Computed values

a calculation of effective masses (r2SCAN on HSE06's structure, without spin-orbit coupling) run on 2H-LiNbSe2 (P63/mmc) finished: average effective mass of holes = 0.67 m0, electron density-of-states effective mass = 1.85 m0, effective electron mass m_n* in the direction of lowest mass = 0.44 m0, m*_e along the heaviest axis = 0.66 m0, splitting between the lowest and next conduction bands at the conduction band minimum = 0.76 eV, m*_DOS,h = 0.66 m0
r2SCAN run on PbCl2-type CaF2 finished: calculated bandgap = 8.73 eV [experiment: CaF2 (Fm-3m): band gap = 11.92 eV]
PBE run on cubic MgAuAl (F-43m), wavelength: 633, thickness: 10 finished: CIE b* = 46, chroma = 47, flat-surface solar absorptance = 22 %, daylight transmission through a film of thickness 10 nm = 57 %, width of the photon-energy range with indefinite permittivity = 0.00 eV
r2SCAN run on hexagonal Y2SiI (P63/mmc) finished: electrical resistivity of a square nanowire 8 nm wide at 300 K (r2SCAN) = 39.0 μΩ cm
r2SCAN run on NaDyTi2O6 (Pmc21) finished: high-frequency dielectric constant = 5.28, lowest optical phonon frequency at Γ = 114 cm-1, maximum phonon frequency ω_max at Γ (with NAC) = 865 cm-1, average polar-mode frequency ⟨ω⟩ = 186 cm-1
LDA run on orthorhombic HfMoBeSi (Amm2) finished: ρ = 9.45 g/cm³, electronic density of states at the Fermi level N(E_F) = 0.19 per eV per atom
r2SCAN+rVV10 run on KGeBrF2 (Pnma) finished: ρ = 3.14 g/cm³, signed distance to the hull of all other phases (positive above) = 87 meV per atom, cohesive energy per atom = 3.78 eV/atom
r2SCAN+rVV10 run on trigonal BiTeBr (P3m1) finished: E_form = -0.55 eV/atom [experiment: formation enthalpy = -127.2 kJ/mol (298 K, from decomposition vapour pressure data)]
HSE06 run on cubic Cs3AlF6 (Fm-3m) finished: E_form = -3.25 eV/atom
r2SCAN, of the electrons alone, at long wavelengths run on orthorhombic KWO2N (Pmc21) finished: double refraction = 0.020, refractive index n = 2.316
rev-vdW-DF2 run on orthorhombic Sr2PbN (Cmcm) finished: volume = 26.1 A^3/atom
r2SCAN+rVV10 run on tetragonal LiAlCl4 (I-4) finished: static relative permittivity = 3.8